Computed values

## LaAg5Zn7 [C2, no. 5]
PET-OMAD-S (machine-learned potential) results
atomic volume: 17 A^3/atom

## ordered In0.6Ga0.4As0.4P0.2Sb0.4 [C2, no. 5]
PET-OMat-S (machine-learned potential) results
atomic volume: 29 A^3/atom

## Zr3Ti3GaBiSb [P-6, no. 174]
MACE-MPA-0 (machine-learned potential) results
atomic volume: 20 A^3/atom

## CaFe3O5 [Cmcm]
PBEsol results
remark: doubtful
atomic volume: 10 A^3/atom
experiment: volume = 10.62 Å³/atom (diffraction)

## NbCu2Ga [P4/mmm]
PET-OMAD-S (machine-learned potential) results
atomic volume: 14 A^3/atom

## Mn5FeNi4 [P4/m, no. 83]
PET-OMat-S (machine-learned potential) results
atomic volume: 12 A^3/atom

## ScFeC2 [P4/nmm, no. 129]
r2SCAN results
atomic volume: 10 A^3/atom

## Sn5SiGe8 [Cm, no. 8]
MACE-MPA-0 (machine-learned potential) results
atomic volume: 27 A^3/atom

## Mn3Fe4Co2Ni [Pmmm, no. 47]
PET-OMat-S (machine-learned potential) results
atomic volume: 11 A^3/atom

## Ga2BiSbO8 [Cmmm]
PBEsol results
atomic volume: 11 A^3/atom

## ScGaO3 [P6_3cm, no. 185]
MACE-MPA-0 (machine-learned potential) results
atomic volume: 11 A^3/atom

## Ta2Co3Si [P6_3/mmc, no. 194]
r2SCAN results
atomic volume: 12 A^3/atom

## SrSc2S3O [Cmc2_1, no. 36]
r2SCAN results
atomic volume: 20 A^3/atom

## Y2FeAl5Ga [I4mm, no. 107]
r2SCAN results
remark: doubtful
atomic volume: 18 A^3/atom

## SrPb4SeS4 [Imm2, no. 44]
HSE06 results
atomic volume: 27 A^3/atom

## TiNi2Cu [P4/mmm]
EAM (force field) results
remark: doubtful: it relaxed to a cell whose proportions differ from the given one's by over 8%
atomic volume: 13 A^3/atom

## Ba2Cu2BiS5 [C2/m, no. 12]
PET-MAD-S 1.6 (machine-learned potential) results
atomic volume: 24 A^3/atom

## Mg2SiO4 [Fd-3m, no. 227]
PBEsol results
atomic volume: 9 A^3/atom
experiment: volume = 9.36 Å³/atom (diffraction)

## SrLaIn [P6_3/mmc, no. 194]
PBEsol results
atomic volume: 33 A^3/atom

## DyNiSb2 [P4/nmm, no. 129]
PBEsol results
atomic volume: 21 A^3/atom

## ZrS2 [R-3m, no. 166]
r²SCAN+D3(BJ)-ATM results
atomic volume: 23 A^3/atom

## full-Heusler Co2MnGa
r2SCAN results
atomic volume: 11 A^3/atom

## Sc5Sb3AsS [Imm2, no. 44]
r2SCAN results
atomic volume: 23 A^3/atom

## Fe13Ir3 [P4/mmm, no. 123]
r²SCAN+rVV10 results
atomic volume: 12 A^3/atom